Computed values

| Compound | Space group | Case | Functional | Result | measured |
|---|---|---|---|---|---|
| CrFe6Ni7 | P4/mmm | at 1.5 GPa | r2SCAN meta-GGA | a 2.490 Å; lattice parameter c 24.89 Å; ρ 8.585 g cm⁻³; mean distance to the closest neighbouring atom 2.490 Å; ⟨dNN⟩ (Cr site, 12-fold coordination) 2.494 Å | - |
| UFeS3 | Cmcm | - | DFT (PBEsol) | a 3.629 Å; unit-cell parameter b 10.35 Å; lattice parameter c 8.433 Å; ρ 8.177 g cm⁻³; mean distance to the closest neighbouring atom 2.364 Å; min. Fe–1NN distance 2.256 Å | - |
| MnPt7 | I4/mmm | - | DFT (PBEsol) | a 5.532 Å; lattice parameter c 7.744 Å; ρ 19.90 g cm⁻³; mean distance to the closest neighbouring atom 2.752 Å | - |
| InWN3 | Pmc21 | - | DFT (PBEsol) | a 3.570 Å; unit-cell parameter b 6.077 Å; lattice parameter c 5.680 Å; ρ 9.182 g cm⁻³; mean distance to the closest neighbouring atom 1.943 Å; min. N–1NN distance 1.842 Å | - |
| Zr3Te2 | I4/mmm | (001) in-plane biaxial strain of -1.5% | r²SCAN+D3(BJ) | a 3.691 Å; lattice parameter c 18.27 Å; ρ 7.056 g cm⁻³; mean distance to the closest neighbouring atom 2.935 Å; min. Te–1NN distance 2.903 Å; longest center-to-vertex distance in the Te coordination polyhedron 3.064 Å | - |
| Co4Ni3Cu | P2/m | - | DFT (PBEsol) | a 4.291 Å; unit-cell parameter b 2.440 Å; lattice parameter c 8.138 Å; ρ 9.406 g cm⁻³; mean distance to the closest neighbouring atom 2.432 Å; conventional unit cell angle β 99.91 deg | - |
| AgCu | P4/mmm | -1.5% uniaxial strain along [110] | r2SCAN meta-GGA | a 2.763 Å; lattice parameter c 3.772 Å; ρ 9.885 g cm⁻³; mean distance to the closest neighbouring atom 2.700 Å; min. Ag–1NN distance 2.700 Å; longest center-to-vertex distance in the Ag coordination polyhedron 2.763 Å | unstrained AgCu (amorphous): density 9.75 g/cm³ (metallic glass) |
| orthorhombic BaCu2Se2 | - | (001) in-plane biaxial strain of +2.4% | r2SCAN meta-GGA | a 9.818 Å; unit-cell parameter b 4.297 Å; lattice parameter c 10.60 Å; ρ 6.272 g cm⁻³; mean distance to the closest neighbouring atom 2.620 Å; min. Cu–1NN distance 2.474 Å | BaCu2Se2 (Pnma): a = 9.594, b = 4.214, c = 10.775 Å (diffraction, on the paper's own axes) |
| cinnabar-type HgSe | - | - | r²SCAN+D3(BJ) | a 4.320 Å; lattice parameter c 9.813 Å; ρ 8.783 g cm⁻³ | HgSe (sphalerite, F-43m): density 8.239 g/cm³ (298 K, X-ray density) |
| Ca2Ir3As4 | P4mm | - | r2SCAN meta-GGA | a 4.155 Å; lattice parameter c 9.952 Å; ρ 9.246 g cm⁻³; mean distance to the closest neighbouring atom 2.593 Å; min. As–1NN distance 2.382 Å; longest center-to-vertex distance in the As coordination polyhedron 2.528 Å | - |
| BiCr7O12 | C2/m | - | PBE+U | a 10.48 Å; unit-cell parameter b 7.510 Å; lattice parameter c 7.481 Å; conventional unit cell angle β 133.9 deg | - |
| Sb2S2Se | R3m | - | rev-vdW-DF2 | a 3.960 Å; lattice parameter c 27.76 Å; ρ 5.111 g cm⁻³; mean distance to the closest neighbouring atom 2.774 Å | - |
| Ti5WZn2 | I4/mmm | - | r2SCAN meta-GGA | a 4.495 Å; lattice parameter c 12.64 Å; ρ 7.201 g cm⁻³; mean distance to the closest neighbouring atom 2.744 Å | - |
| EuPd3B | Pm-3m | - | DFT (PBEsol) | a 4.295 Å; ρ 10.10 g cm⁻³; mean distance to the closest neighbouring atom 2.325 Å | a = 4.196 Å (diffraction) |
| In2Al3N3P2 | R3m | - | r2SCAN meta-GGA | a 3.515 Å; lattice parameter c 44.73 Å; ρ 4.315 g cm⁻³; mean distance to the closest neighbouring atom 2.068 Å; min. N–1NN distance 1.887 Å; longest center-to-vertex distance in the N coordination polyhedron 2.171 Å | - |
| YCoNi3Sn6 | Cm | (001) in-plane biaxial strain of -2% | r2SCAN meta-GGA | a 9.165 Å; unit-cell parameter b 9.284 Å; lattice parameter c 6.740 Å; ρ 8.203 g cm⁻³; mean distance to the closest neighbouring atom 2.547 Å; min. Y–1NN distance 3.153 Å | - |